* Ti$_4$RuNi$_3$ (P4/mmm), cobalt substituting for ruthenium, substitution level 1/4: DFT (r2SCAN) substitutional energy 0.96 eV
* Mg$_2$Sc$_3$Cu (P4/mmm), lithium substituting for magnesium, substitution level 1/8: DFT (r2SCAN) substitutional energy 0.55 eV
* InSnSb (P3m1), lead substituting for indium, substitution level 1/9: DFT (r2SCAN) (remark: doubtful) electronic DOS in a window of about ±0.4 eV centered on the Fermi energy 0.475 states/eV per atom
* LaYNiCu (Amm2), neutral nickel on the copper site, 24 atoms per supercell: hybrid DFT (HSE06) electronic DOS in a window of about ±0.4 eV centered on the Fermi energy 0.659 states/eV per atom
* CaPd$_2$O$_4$ (I4$_1$/a), neutral calcium on the palladium site, 28 atoms per supercell: SOGGA electronic DOS in a window of about ±0.4 eV centered on the Fermi energy 0.796 states/eV per atom
* LaZrSi(100) (P4/nmm), 4.3 Å slab: TM electronic DOS in a window of about ±0.2 eV centered on the Fermi energy 1.621 states/eV per atom
* rock-salt AlN, manganese substituting for aluminum, substitution level 1/16: hybrid DFT (HSE06) (remark: doubtful) calculated maximum bandgap in the neighbourhood of the Fermi energy 1.595 eV [experiment: undoped AlN (2H, P63mc): band gap 6.2 eV (direct)]
* LaCoPdP$_2$ (Cmme), iron substituting for palladium, substitution level 1/6: DFT (PBEsol) electronic DOS in a window of about ±0.4 eV centered on the Fermi energy 0.471 states/eV per atom, spin polarization around the Fermi energy -2.57 %, total spin magnetic moment of the cell 1.953 Bohr magnetons, largest single-site spin moment (m$_{max}$) 1.778 Bohr magnetons
* InGaZnO4 (R3m), neutral S interstitial, 28-atom cell: vdW-DF-C09 calculated maximum bandgap in the neighbourhood of the Fermi energy 0.691 eV, calculated energy gap between occupied and unoccupied states 0.691 eV [experiment: undoped InGaZnO4 (R-3m): band gap 3.27 eV (powder, optical gap)]
* Hg$_5$Zn$_2$Te$_7$ (F222), indium substituting for mercury (site 1 of 3), substitution level 1/10: hybrid DFT (HSE06) (remark: doubtful: it includes the strain energy of another functional's geometry) substitutional energy 0.36 eV
* HgSbTeI(010) (Cm), 8.5 Å slab: DFT (LDA) ionization potential (IP) 5.33 eV
* Sn$_3$Si$_6$C (Imm2): PET-MAD-S 1.6 (machine-learned potential) Θ$_D$ (elastic) 382.2 K
* FeRhAl$_2$ (P4/mmm): DFT (r2SCAN) formation energy -0.67 eV/atom
* CsLiCl2 (P4/nmm), (100) surface, 12.1 Å film: DFT (LDA) (remark: doubtful: it includes the strain energy of another functional's geometry) surface energy σ 0.28 J/m²
* VCr$_3$Ru$_4$ (Im$\bar{3}$m): RPA@PBEsol (remark: doubtful: it includes the strain energy of another functional's geometry) formation energy referenced to the Pm$\bar{3}$m phases of VRu and CrRu -28.47 meV atom⁻¹
* NbAs2 (C2/m), (110) surface, 9.3 Å film: DFT (r2SCAN) surface energy σ 1.38 J/m²
* Nb$_2$CuSi$_2$(100) (Immm), 5.5 Å slab: PET-OMAD-S (machine-learned potential) surface energy σ 2.50 J/m²
* RbScHgBr$_6$ (P312): HSEsol (remark: doubtful) hole effective mass (harmonic mean over directions) 3.201 m_0
* Zn$_2$Si$_2$AsP$_3$ (C2): DFT (PBEsol) crystal density 3.806 g/cm³, mean NN distance 2.290 Å, unit cell dimension a 11.85 Å, cell length b 5.404 Å, unit-cell parameter c 5.424 Å, β angle of the conventional unit cell 116.9 degrees
* Ti$_3$IrCo$_2$ (P4/mmm), neutral titanium-site vacancy (13-fold site), 24-atom cell, chemical potentials of the pure elements: DFT (r2SCAN) (remark: doubtful: it includes the strain energy of another functional's geometry) formation enthalpy 2.30 eV
* NiAuSn2 (Pmmn), (001) surface, 9.0 Å film: HSE03 electronic DOS in a window of about ±0.2 eV centered on the Fermi energy 0.501 states/eV per atom
* ZrPtPd$_2$ (P4/mmm): DFT (r2SCAN) unit cell dimension a 3.986 Å, unit-cell parameter c 4.046 Å, crystal density 12.90 g/cm³, mean NN distance 2.818 Å, mean separation ⟨d⟩ between zirconium and its 12 closest neighbors 2.833 Å
* NbRh$_2$Zn (I4/mmm), neutral rhodium-site vacancy, 32-atom cell, chemical potentials of the pure elements: r2SCAN+SOC (remark: doubtful: it includes the strain energy of another functional's geometry) formation enthalpy 2.62 eV
* ZrTiV$_2$N$_4$ (R3m), nickel substituting for vanadium (site 1 of 4), 25% Ni doping: MGGAC spin polarization around the Fermi energy 32.52 %, largest single-site spin moment (m$_{max}$) 1.507 Bohr magnetons